Simulation summary

[DFT (r2SCAN)] 2H delafossite AgAlO₂, +2.25% uniaxial strain along [1-100]: energy difference ΔE with respect to the unstrained lattice = 4.593 meV/atom, uniaxial tensile stress (negative in compression) = 6.105 GPa
[HISS] ZnSiN2 [I-42d]: wavenumber of the lowest-lying optical phonon at the Brillouin zone centre (negative if imaginary) = 197.1 cm-1
[PET-OMat-S (machine-learned potential)] Na2ThP2 [P-3m1]: E_form = -0.87 eV atom⁻¹
[DFT-PBEsol] TaNb2Hg6In3 [Cmmm] (remark: without LO-TO splitting): highest Γ-point phonon frequency = 203 cm-1
[PET-OMat-S (machine-learned potential)] Nb₄SSe₃ [No. 187], at 5 GPa (remark: without LO-TO splitting): highest Γ-point phonon frequency = 341 cm-1
[DFT (r2SCAN)] scandium zirconium tin carbide (ScZrSnC) [No. 187]: resistivity ρ at 300 K = 22.2 micro-ohm cm
[DFT-PBEsol] GaAlB2N4 [R3m], +1% biaxial strain in the (0001) plane, other dimensions held: computed min. direct gap = 3.510 eV
[PET-OMat-S (machine-learned potential)] c-Zr3N4 [I-43d], +1% biaxial strain in the (110) plane: volume per atom = 11.3 A^3/atom; vs observed: unstrained Zr3N4 (I-43d): volume 10.94 Å³/atom (diffraction)
[PET-MAD-S 1.6 (machine-learned potential)] scandium indium aluminum nitride (ScInAl₂N₄) [No. 115], -2.4% biaxial strain in the (100) plane: mean phonon thermal conductivity κ_ph at a temperature of 300 K = 69.54 W m⁻¹ K⁻¹, lattice thermal conductivity κ_⊥ (normal to c) at 300 K = 89.02 W m⁻¹ K⁻¹, c-axis κ_lat at 300 K = 30.57 W m⁻¹ K⁻¹, direction-averaged lattice contribution to the thermal conductivity at 300 K with every element isotopically pure = 69.83 W m⁻¹ K⁻¹
[HSE06+BSE] BSe [No. 166]: binding energy of the lowest Q = 0 exciton = 0.277 eV, lowest dipole-allowed exciton energy = 3.587 eV, refractive index at 589 nm including excitonic effects = 2.948
[DFT (LDA)] NbNiGe [P4/nmm], on the lattice of ZrNiGe: N(E) within ~0.2 eV of E_F = 0.862 states/eV per atom
[PET-OMat-S (machine-learned potential)] PbCdSn2Se4 [C2/m]: wavenumber of the lowest-lying optical phonon at the Brillouin zone centre (negative if imaginary) = 24.63 cm-1
[optB88-vdW] V-W-Mo compound VW₂Mo₅ [No. 139]: N(E) within ~0.2 eV of E_F = 0.541 states/eV per atom
[RS-DDH] Cd₂SeTe [No. 122], at 0.5 GPa: computed bandgap energy = 1.45 eV
[revTPSS] AlAsIn₃P₃ [No. 160], on the lattice of In3AlP3Sb: computed bandgap energy = 0.72 eV
[DFT-PBEsol] scandium gallium carbide (Sc₃GaC) [No. 194], on the lattice of Sc3GaO (remark: doubtful): phonon-limited basal-plane resistivity at 300 K = 55.76 micro-ohm cm, c-axis resistivity due to electron-phonon scattering at 300 K = 45.93 micro-ohm cm, λ_e-ph = 0.105, electron mean free path (EMFP) at 300 K = 9.678 nm